Simulation summary

compound, symmetry, case, method, remark, calculated VBM–CBM gap [eV], observed
WTc2Si, P4/mmm, -, r²SCAN, -, 0.00, -
UAl2Si, P4/mmm, -, HSE, -, 0.00, -
Gd4Cr4SiO20, I4_1/amd, -, HSE, -, 3.19, -
SrMnSiO5, C2/c, -, HSE, -, 2.96, -
4H-ZnS, -, -, r²SCAN, -, 2.74, band gap = 3.85 eV (4H)
UB2O6, C2/c, -, HSE, -, 4.77, -
Rb5CuSb2, R-3m, -, HSE, -, 1.37, -
RaLaSiO2N2H, Pnma, -, r²SCAN+rVV10, -, 3.26, -
Hf3Cu3Sn3Sb, R3c, -, HSE, -, 0.00, -
ZnB6N6, P-62m, -, r²SCAN, -, 1.14, -
TiP2O6F2, P-3m1, -, r²SCAN+D4, -, 2.80, -
Sr5Al2Sb6, Pbam, -, HSE, -, 0.59, -
SiTe2, R3, -, r²SCAN+rVV10, -, 1.51, -
GaSbO3, R-3, -, HSE, -, 4.07, -
Li2SbAsO6, R3, -, HSE, -, 5.26, -
beta-Mg3As2, -, -, HSE, -, 1.54, "Mg3As2 (cubic, Ia-3): band gap = 2.6 eV"
Y4Ta12O35S, Cm, -, r²SCANh, -, 3.53, -
SrCaNCl, P2_1/m, -, HSE, -, 3.15, -
NdZnSbO, P4/nmm, -, HSE, 4f levels left out, 0.85, -
Ti3Te2O12, P321, -, HSE, -, 3.67, -
TlSmSe2, R-3m, -, HSE, 4f levels left out, 1.79, -
U3Ni3Sb4, I-43d, -, HSE, -, 1.06, "band gap = 0.27 eV (Y3Au3Sb4 type, polycrystal, thermal gap from exp(Eg/2kT) above about 230 K, resistivity and Hall effect)"
Cs2NaGaF6, Fm-3m, -, PBE0, -, 9.13, -
Os3Ga2As5, I-43m, -, G0W0 with spin-orbit coupling, -, 0.57, -
Gd7Cu16TaO32, C2, -, r²SCAN+U, -, 0.08, -
ScB3C3, P-62m, start: r²SCAN, GW (G0W0@r²SCAN), -, 1.02, -
PbMg8Si7F48, P1, -, HSE, -, 3.08, -
Bi16HgZr15O56, P1, -, r²SCAN, -, 0.81, -
CuSn2As3, I-4m2, -, r²SCAN+rVV10, -, 0.00, -
NaPb14GdS16, Fmm2, -, HSE, -, 0.94, -
Ti4Ir2C3, P-3m1, -, r²SCAN, -, 0.00, -
ReSeS, F-43m, -, HSE, -, 1.08, "ReSeS (alloy, P-1): optical gap = 1.39 eV (exciton peak in optical absorption)"